First-principles data

Experimentally, RbCuC2 (P4/mmm) has a volume of 24.47 Å³/atom (diffraction). According to PET-MAD-S 1.6+D3(BJ) (machine-learned potential), tetragonal RbCuC2 (P4/mmm) has a volume of 24 Å³ per atom. At the GGA-PBEsol level, orthorhombic Y3AgPd2Si2Ge (Amm2) shows a volume of 19 Å³ per atom. According to GGA-PBEsol, Co2NiIrAl4 (Pmm2) has a net moment of 0.1 μB per atom. According to TASK, orthorhombic InS (Pnnm) (+1.12% shear deformation between [010] and [100]) has an onset of strong absorption (10 per μm) of 2.856 eV, a reflectance at 589 nm of 22.67 %, a refractive index at 589 nm of 2.818, an extinction coefficient at 589 nm of 0.000, a refractive index at 193 nm of 2.087 and an extinction coefficient at 193 nm of 1.773. According to HSE, Ag2AsOF5 (Imm2) (-2% biaxial strain in the (001) plane) has a longest distance from F to its first shell of neighbours of 1.801 Å and a strain normal to the (001) plane of 2.175 %. At the WC level, orthorhombic Sn2Cd2S3Se (Pmm2) shows a volume of 29 Å³ per atom. According to PET-MAD-S 1.6 (machine-learned potential), orthorhombic Al2NbVO8 (Pmma) ((001) plane strained biaxially by +2.4%) has an energy relative to the unstrained cell of 5.112 meV/atom and a mean in-plane stress, positive in tension of 2.862 GPa. At the SevenNet-0 (machine-learned potential) level, WTa3S7Te (Pm) (remark: doubtful: it includes the strain energy of another functional's geometry) shows an energy of formation of -0.9 eV per atom.